| Formula | Symmetry | System | Theory | Remark | Result | measured |
|---|---|---|---|---|---|---|
| phosphorus pentafluoride | P6₃/mmc, hexagonal | at p = 1.5 GPa | r2SCAN+D3(BJ) | - | wavenumber of the lowest-lying optical phonon at the Brillouin zone centre (negative if imaginary) 49.22 1/cm | - |
| calcium titanate | Imma, orthorhombic | keeping the CaSnO₃ lattice | r2SCAN50+SOC | - | computed E_g (direct) 6.809 eV | unstrained CaTiO3 (orthorhombic perovskite, Pnma): smallest direct gap 3.5 eV (Gamma-Gamma, approximate) |
| α′-Ag₃In | - | uniaxial strain ε = -0.5% along [111] | WC | doubtful: the k-mesh, or the interpolation on it, may be too coarse | volume per atom 18.0 Å3/atom | unstrained Ag3In (Pm-3m): volume 17.79 Å³/atom (diffraction) |
| CaIn2O4 | Fd-3m | - | DFT-PBEsol | - | electron band mass 0.30 m_0 | - |